With rev-vdW-DF2, we obtain for HgI [Pm-3m] a mean atomic volume of 30.5 Å³/atom. As measured, HgI (I4/mmm) has a volume of 34.92 Å³/atom (150 K, diffraction).
Calculations on NbW2HfSe8 [Pmm2] with rev-vdW-DF2 yield a mean atomic volume of 21.8 Å³/atom.
With GGA-PBE, we obtain for Fe3NiSi [P213] a mean atomic volume of 11.3 Å³/atom.
With DFT-LDA, we obtain for AgSn4 [P-6m2] a mean atomic volume of 23.8 Å³/atom.
Calculations on rock-salt BaO (pressurized to 4 GPa) with PET-MAD-S 1.6+D3(BJ) (machine-learned potential) yield a mean atomic volume of 20.0 Å³/atom.
Calculations on LuPb2AsO6 [P4/mmm] (pressurized to 10 GPa) with r²SCAN yield a mean atomic volume of 12.7 Å³/atom.
With GGA-PBEsol, we obtain for ordered Cd0.8Zn0.2Se0.2S0.8 [Cm] (-2.4% axial strain in the [010] direction) a mean atomic volume of 23.8 Å³/atom.
Calculations on GeSi8C3 [Cm] (-1% axial strain in the [001] direction) with PET-MAD-S 1.6 (machine-learned potential) yield a mean atomic volume of 15.9 Å³/atom.
Calculations on BaTiO3 [Amm2] (+3% uniaxial strain along [010]) with r²SCAN yield a mean atomic volume of 13.5 Å³/atom. Experiment gives unstrained BaTiO3 (Amm2) a volume of 12.87 Å³/atom (diffraction).
Calculations on C11b Cr2Al [I4/mmm] (+2% uniaxial strain along [110]) with RPBE yield a mean atomic volume of 13.0 Å³/atom.
With GGA-PBEsol, we obtain for Ce2RuBiO6 [P4/mmm] (remark: doubtful) a mean atomic volume of 14.1 Å³/atom.
With PET-OMat-S (machine-learned potential), we obtain for Ag2NiSn [Fm-3m] a mean atomic volume of 17.3 Å³/atom.